Computed values

In experiments on FeSe (P4/nmm), the Debye temperature is 200 K (roughly, from the speeds of sound, on a single crystal).
Task: estimate the r2SCANh result for beta-FeSe (P4/nmm).
Answer: θD 196 K

Q: What does revPBE give for C-type Gd2O3?
A: The net magnetization is 0.00 μ_B/atom.

Q: What does revPBE+D3 give for TbInO3 (P63cm) (remark: 4f levels left out)?
A: The computed band gap is 2.16 eV.

Measurements on GaAs (F-43m) find a C44 of 60 GPa (cubic).
Task: estimate the vdW-DF-cx result for ZB GaAs.
Answer: C33 106 GPa, C44 54.6 GPa and C66 54.6 GPa

Experimentally, BaF2 (Fm-3m) has a C44 of 25.68 GPa (single crystal, 298 K).
Task: estimate the r2SCAN0 result for cubic BaF2.
Answer: C33 97.1 GPa, C44 27.6 GPa and C66 27.6 GPa

Q: What does r2SCAN0 give for NaAlGe (P4/nmm)?
A: The θD is 351 K.

In experiments on KClO4 (Pnma), the volume is 14.80 Å³/atom (120 K, diffraction).
Q: What does revPBE give for KClO4 (Pnma)?
A: The volume is 18.5 Å^3/atom.

In the lab, C (P63/mmc) shows a = 2.464, c = 6.711 Å (hexagonal graphite, neutron diffraction).
Q: What does HSE06+D3 give for hexagonal graphite (C)?
A: The a is 2.449 Å and the unit-cell parameter c is 6.761 Å.